DFT results

Q: What does LDA give for MnPd2Ni (P4/mmm, tetragonal) (remark: not the ground state; without LO-TO splitting)?
A: The top zone-centre optical mode is 257 cm-1.

Q: What does HSE06+D3 give for carbon disulfide (P4_2/mnm, tetragonal) (at 0.5 GPa) (remark: without LO-TO splitting)?
A: The top zone-centre optical mode is 1550 cm-1.
In the lab, CS2 (Cmce) at ambient pressure shows a highest zone-centre phonon of 1530 cm⁻¹ (ATR infrared).

Task: estimate the PET-OMat-S (machine-learned potential) result for Cu4ZnAl (P-1, triclinic) (remark: without LO-TO splitting).
Answer: top zone-centre optical mode 294 cm-1

Q: What does PET-OMat-S (machine-learned potential) give for MoCu3Se4 (P-43m) (remark: without LO-TO splitting)?
A: The top zone-centre optical mode is 287 cm-1.